Calculated properties

TiTaCN (No. 160); r2SCAN meta-GGA; cell length a: 3.085 Å; c-axis length: 15.21 Å
KRhSe2 (No. 12); r2SCAN meta-GGA; stiffness matrix element C44: 29.58 GPa; ν_VRH: 0.266; v_L (polycrystal): 4.379 km/s; shear sound speed (polycrystalline): 2.472 km/s; elastic-constant Debye temperature T_D: 287.4 K
MgSiO3 post-perovskite (Cmcm), Be substituting for Mg, 1 in 6; PET-OMat-S (machine-learned potential); ΔE_sub: 0.78 eV
ZrRhPdAu (Pmmm), neutral Au-on-Pd antisite, 32-atom cell; r2SCAN meta-GGA; mean outward relaxation of the nearest neighbours around the defect: 0.023 Å; largest displacement magnitude among host-lattice atoms: 0.051 Å
CaScCuSe3 (Cmcm), Pb substituting for Cu, 1 in 6; DFT (PBEsol); computed widest gap in the density of states around E_F: 0.684 eV; computed gap between the highest occupied and lowest unoccupied levels: 0.000 eV
ZrPdIn2, (001) film, about 10 Å thick (on the ordered crystal's own axes); HSE06 hybrid DFT; density of states within about 0.2 eV of the Fermi energy: 0.484 states/eV per atom
HfWSi (No. 62), Ir-for-W substitution (Ir_{W}), substitution level 1/8; HISS; density of states within about 0.4 eV of the Fermi energy: 0.326 states/eV per atom
YAlO3 (No. 62); HSE06 hybrid DFT; average volume per atom: 10.1 Å³/atom [experiment: YAlO3 (P63/mmc): volume = 12.34 Å³/atom (diffraction)]
Rh3Bi2Se2 (C2/m), P substituting for Se, 1 in 8; HSE06 hybrid DFT; ΔE_sub: 0.46 eV
Pt6Ni2Al (No. 12), (100) surface plane, 8.1 Å slab; HSE06 hybrid DFT; electron work function: 4.63 eV
Rh6Zn5B (No. 71); DFT (PBEsol); heat of formation: -0.32 eV per atom
BaZnIn4 (Cmcm), (110) surface, 13.5 Å film; HSE12s (remark: doubtful: it includes the strain energy of another functional's geometry); surface formation energy: 0.52 J/m²